Calculated properties

formula  symmetry  system  theory  remark  result  experiment
Bi3In6Pt  Cm  -  r2SCAN meta-GGA  doubtful: the cells may differ in a second way, such as a distortion that only some of them made, so their differences needn't come from the stated change  lattice constant a 17.64 Å; lattice constant b 4.328 Å; lattice constant c 8.017 Å; β of the conventional cell 109.8 °  -
NaAgSe  F-43m  -  r2SCAN meta-GGA  -  lattice constant a 6.498 Å; density 5.079 g/cm³; mean distance to the nearest neighbour 2.814 Å  -
F6HgNa3  R3  at a pressure of 12 GPa  r2SCAN meta-GGA  -  lattice constant a 5.644 Å; lattice constant c 12.70 Å; density 5.452 g/cm³; mean distance to the nearest neighbour 2.106 Å; shortest distance from F to its first shell of neighbours 2.098 Å; longest distance from F to its first shell of neighbours 2.248 Å  -
Al3InN6Sc2  P-3m1  -  r2SCAN meta-GGA  -  lattice constant a 3.051 Å; lattice constant c 14.95 Å; density 5.093 g/cm³; mean distance to the nearest neighbour 2.123 Å; shortest distance from Sc to its first shell of neighbours 2.208 Å; longest distance from Sc to its first shell of neighbours 2.209 Å  -
hafnium dioxide (HfO2)  P4_2/nmc  at a pressure of 7.5 GPa  r2SCAN meta-GGA  -  lattice constant a 3.530 Å; lattice constant c 5.088 Å; density 11.03 g/cm³; mean distance to the nearest neighbour 2.049 Å; shortest distance from Hf to its first shell of neighbours 2.049 Å; longest distance from Hf to its first shell of neighbours 2.049 Å  HfO2 (phase not stated) at ambient pressure: density = 10.2 g/cm³
lanthanum tantalate (LaTaO4)  Cmc2_1  -  r2SCAN meta-GGA  -  lattice constant a 3.952 Å; lattice constant b 14.71 Å; lattice constant c 5.649 Å; density 7.763 g/cm³; mean distance to the nearest neighbour 2.021 Å; shortest distance from La to its first shell of neighbours 2.387 Å  a = 3.948, b = 14.688, c = 5.679 Å (diffraction, on the paper's own axes)
Cs2PdTe2  Immm  -  r2SCAN meta-GGA  -  lattice constant a 4.096 Å; lattice constant b 8.430 Å; lattice constant c 11.31 Å; density 5.337 g/cm³; mean distance to the nearest neighbour 3.145 Å; mean distance from Cs to its 17 nearest neighbours 4.286 Å  -
Pd5Ti  Cmmm  -  r2SCAN meta-GGA  -  lattice constant a 3.912 Å; lattice constant b 11.54 Å; lattice constant c 3.946 Å; density 10.81 g/cm³; mean distance to the nearest neighbour 2.706 Å  -